Computed values

crystal & symmetry & case & theory & volume per atom [Å³ per atom] & experimental value \\
\hline
BaLaAgS3 & Cmcm & -3% uniaxial strain along [001] & HSE06 & 26.0 & - \\
MgCd2ZnSe4 & Pm & at 2 GPa & PET-MAD-S 1.6 (machine-learned potential) & 25.7 & - \\
As4S5 & P21/m & - & r²SCAN+D3(BJ) & 25.2 & volume = 25.16 Å³/atom (diffraction) \\
CaLaLiS3 & C2/m & - & PBEsol & 22.4 & - \\
NbMo2 & P4/nmm & - & r²SCAN & 16.4 & - \\
monoclinic Ga$_4$NP$_2$As & Cm & - & HSE06 & 18.3 & - \\
tetragonal beryllium selenide & P4/nmm & -0.5% uniaxial strain parallel to [100] & LDA & 17.6 & - \\
PtNi2Zn & I-4m2 & - & LDA & 11.9 & - \\
tetragonal Si$_3$CGe$_2$ & I$\bar{4}$m2 & -1.2% uniaxial strain parallel to [110] & PET-OMAD-S (machine-learned potential) & 16.9 & - \\
cubic Hf3N4 & I-43d & +3% uniaxial strain along [110] & PBEsol & 10.7 & unstrained Hf3N4 (I-43d): volume = 10.75 Å³/atom (diffraction) \\
orthorhombic PdInSb & Fmmm & - & MACE-MPA-0 (machine-learned potential) & 21.8 & - \\
hexagonal BaCaOS & P6$_3$mc & - & HSE06 & 25.9 & - \\
1T-palladium diselenide & - & - & r²SCAN+D3(BJ) & 19.7 & PdSe2 (Pbca): volume = 21.20 Å³/atom (diffraction) \\
tetragonal Sn$_5$C & I$\bar{4}$m2 & - & HSE06 & 27.8 & - \\
orthorhombic molybdenum digermanide & Fddd & - & r²SCAN & 15.3 & MoGe2 (Pnma): volume = 15.65 Å³/atom (diffraction) \\
PtNiGeSi & Pmm2 & at 7.5 GPa & r²SCAN & 13.3 & - \\
orthorhombic Mg$_2$SiTe$_2$Se$_2$ & Fmm2 & - & vdW-DF & 32.5 & - \\
hexagonal BaAuSn & P6$_3$/mmc & biaxial ε$_∥$ = -0.75%, (11$\bar{2}$0) plane & r²SCAN & 31.9 & - \\
CsLiGeF6 & P312 & - & PBEsol+D3(BJ) & 16.4 & - \\
monoclinic KZnHgAlS$_4$ & C2 & - & PET-MAD-S 1.6 (machine-learned potential) & 23.8 & - \\
orthorhombic ZrRhPtPd & Pmmm & - & HSE06 & 15.6 & - \\
rhombohedral ZnIn$_4$As$_4$S & R3m & - & r²SCAN+rVV10 & 26.6 & - \\
orthorhombic CsAuHgTe$_2$ & Cmme & - & PET-OMAD-S (machine-learned potential) & 35.6 & - \\
tetragonal LaZn$_2$P$_2$ & I4/mmm & - & PET-OMat-S (machine-learned potential) & 18.9 & - \\